Calculated properties

r2SCAN gives a neutral H vacancy (1-fold site) in Sr2H3B5O11 (C2) (42-atom cell) a total magnetic moment per cell of 1 μ_B and a largest local magnetic moment (spin contribution) of 0.683 μ_B. optB88-vdW predicts that orthorhombic Au13Cu3 (Amm2, #38) (remark: doubtful) has a density of electronic states g(E) within roughly 0.4 eV on either side of the Fermi level of 0.275 states/eV per atom. PBEsol predicts that a neutral Fe vacancy (next to 3 Fe and 9 Pt) in orthorhombic Fe3Pt13 (Amm2, #38) (Fe-rich case, periodic cell with 32 atoms) has a ΔEf of 1.65 eV. LDA predicts that Pb at the Bi position (site 2 of 3) in tetragonal ordered Ba0.5Sr0.5MgBi2 (I4mm, #107) (1 of 20 replaced) has a theoretical energy of the lowest unoccupied state relative to the highest occupied state of 0.000 eV. r2SCAN+D3(BJ) gives orthorhombic Pt5PdZn2 (Pbam, #55) a density of electronic states g(E) within roughly 0.4 eV on either side of the Fermi level of 0.766 states/eV per atom. HSE06 gives a neutral Tl vacancy in monoclinic NaTlCdTe2 (C2/m, #12) (30-atom simulation cell) a theoretical energy of the lowest unoccupied state relative to the highest occupied state of 0.000 eV. BEEF-vdW gives a sheet of GeP (R3m) (1 layer) a conduction band minimum below the vacuum level of 4.54 eV. r2SCAN gives Ga at the Al position (2-fold site) in tetragonal RhAl3 (P4_2/mnm, #136) (1 of 24 replaced) a substitutional energy of 0.16 eV. PET-MAD-S 1.6 (machine-learned potential) predicts that orthorhombic Ba3In2Ge2 (Immm, #71) has a frequency of the lowest Γ-point optical mode (negative values denote imaginary frequencies) of 46.08 1/cm. PET-OMat-S (machine-learned potential) gives an orthorhombic ordered Cd0.2Zn0.8Se0.6Te0.4(0 1 0) slab (Imm2, #44) (6.3 Å thin film) a γ_surf of 0.27 J/m². DD-r2SCANH predicts that Ge at the Ga position in orthorhombic Y3GaS6 (Cmc2_1, #36) (1 of 4 replaced) has a theoretical widest DOS gap near the Fermi level EF of 1.479 eV, a theoretical energy of the lowest unoccupied state relative to the highest occupied state of 1.200 eV, a total magnetic moment per cell of 1 μ_B and a largest local magnetic moment (spin contribution) of 0.200 μ_B. As measured, undoped Y3GaS6 (Cmc21) has a band gap of 2.88 eV (powder, optical absorption edge). r2SCAN+SOC predicts that a tetragonal Sc2Ti2Ge2N(1 0 0) slab (I4/mmm, #139) (10.0 Å thin film) has a density of electronic states g(E) within roughly 0.2 eV on either side of the Fermi level of 0.825 states/eV per atom. r2SCAN+rVV10 predicts that Cd at the Si position in trigonal InSiTe3 (P-31m, #162) (1 of 6 replaced) has a theoretical widest DOS gap near the Fermi level EF of 0.224 eV and a theoretical energy of the lowest unoccupied state relative to the highest occupied state of 0.000 eV. HSE06 gives rhombohedral ordered Mg0.5Hg0.5O (R-3m, #166) an average volume per atom of 13.4 A^3/atom. HSE06 gives the (100) surface of Ag3Cu4 (I4/mmm) (5.7 Å film) a theoretical bandgap energy of 0.00 eV. HSE06 predicts that an orthorhombic Zr2TiGeO8(1 0 0) slab (Imm2, #44) (9.9 Å thin film) has a theoretical minimum vertical band gap of 3.252 eV. HSE06 gives a tetragonal ordered InP0.8As0.2(1 0 0) slab (I-4, #82) (14.0 Å thin film) a theoretical minimum vertical band gap of 1.755 eV. HSE06 gives Ta at the vanadium position in orthorhombic ScVO4 (scandium vanadate) (Cmcm, #63) (1 of 6 replaced) a substitutional energy of -0.84 eV. r2SCAN+SOC gives Y6ZnSe5 (C2/m) a density of electronic states g(E) within roughly 0.4 eV on either side of the Fermi level of 0.345 states/eV per atom. HISS predicts that a hexagonal MnNi3(0001) slab (P6_3/mmc, #194) (4.0 Å thin film) has a largest local magnetic moment (spin contribution) of 4.277 μ_B. HSE06 predicts that Cd at the In position in orthorhombic InAl2NP2 (Imm2, #44) (1 of 5 replaced) has a theoretical widest DOS gap near the Fermi level EF of 1.545 eV and a theoretical energy of the lowest unoccupied state relative to the highest occupied state of 0.000 eV. PBEsol gives a neutral Ta vacancy in tetragonal TaRu2Pt (P4/mmm, #123) (32-atom supercell, elemental reference states) a ΔEf of 5.08 eV. PBEsol+DMFT gives a tetragonal CaCo2As2(1 0 0) slab (P4/nmm, #129) (8.1 Å thin film) a maximum long-time d-shell magnetic moment in the paramagnetic phase of 0.484 μ_B, a largest instantaneous d-shell magnetic moment of 1.465 μ_B and a mass enhancement factor of 1.544. rVV10 predicts that a freestanding sheet of monoclinic MnTe2S6 (C2/m, #12) (1 monolayer) (remark: doubtful: the gap is so narrow that the bands may be inverted) has an electron effective mass of 0.65 m_0.